Calculated properties

tetragonal Mo2LuNaO8 (I-4) by r2SCAN => bulk modulus B 91 GPa
TiV2B4C (P63/mmc) by r2SCAN => bulk modulus B 278 GPa
monoclinic AuPt3Tb2Ge2 (P2_1), no spin by PBE => bulk modulus B 125 GPa
orthorhombic GaPd2Dy (Pnma) by PBE => bulk modulus B 109 GPa
BaRu2Ge2 (I4/mmm), no spin by r2SCAN => bulk modulus B 65 GPa
B2 AgLa by r2SCAN => bulk modulus B 55 GPa; vs experiment: bulk modulus = 48.9 GPa (270 K, from measured elastic constants)
monoclinic CdBiKO4 (P2_1/m) by r2SCAN+rVV10 => bulk modulus B 59 GPa
orthorhombic HgGdRbS3 (Cmcm) by r2SCAN => bulk modulus B 28 GPa
hexagonal GdLiSi (P-62m) by PBE => bulk modulus B 58 GPa
monoclinic Mg3LuTlS5 (P2/m) by r2SCAN+rVV10 => bulk modulus B 67 GPa
orthorhombic AgNaTe (Pnma) by r2SCAN+rVV10 => bulk modulus B 40 GPa
FeP4 (C2221) by PBE => bulk modulus B 141 GPa
Al3AsO6 (R-3) by r2SCAN+rVV10 => bulk modulus B 80 GPa
orthorhombic CuIrB (Fddd) by PBE => bulk modulus B 193 GPa
orthorhombic ZnNiFe4B4 (Pmm2) by r2SCAN => bulk modulus B 213 GPa
tetragonal Ni3Zr2Hf4 (I4/mcm) by PBE => bulk modulus B 128 GPa
tetragonal NiMgBN (P4/nmm) by PBE => bulk modulus B 154 GPa
HfCrB4 (Cmmm) by r2SCAN => bulk modulus B 257 GPa
rhombohedral Cr2BaRb2O8 (R-3m) by r2SCAN+rVV10 => bulk modulus B 46 GPa
cubic SnAg4Mg3 (Im-3m) by PBE => bulk modulus B 63 GPa
orthorhombic HfCuTlSe3 (Cmcm) by r2SCAN+rVV10 => bulk modulus B 46 GPa
tetragonal Pd2CaAs2 (I4/mmm) by r2SCAN => bulk modulus B 97 GPa
D022 TiAl3 (I4/mmm) by PBE => bulk modulus B 106 GPa; vs experiment: bulk modulus = 97 GPa (ultrasonic pulse echo)
trigonal CuEu2LiSb2 (P-3m1) by r2SCAN => bulk modulus B 45 GPa
hexagonal NiMnSi (P-62m) by PBE => bulk modulus B 163 GPa
ZrPtBe (Pnma) by r2SCAN => bulk modulus B 169 GPa
triclinic WLuO4Cl (P-1) by r2SCAN+rVV10 => bulk modulus B 68 GPa
hexagonal Be3FeTc2 (P6_3/mmc) by r2SCAN => bulk modulus B 215 GPa
cubic PbCs2TeO6 (Fm-3m) by r2SCAN+rVV10 => bulk modulus B 85 GPa
HfCoZnAl4 (P4/mmm) by r2SCAN => bulk modulus B 124 GPa
hexagonal CdKP (P6_3/mmc) by r2SCAN+rVV10 => bulk modulus B 35 GPa
tetragonal SrTeI (P4/nmm) by r2SCAN => bulk modulus B 32 GPa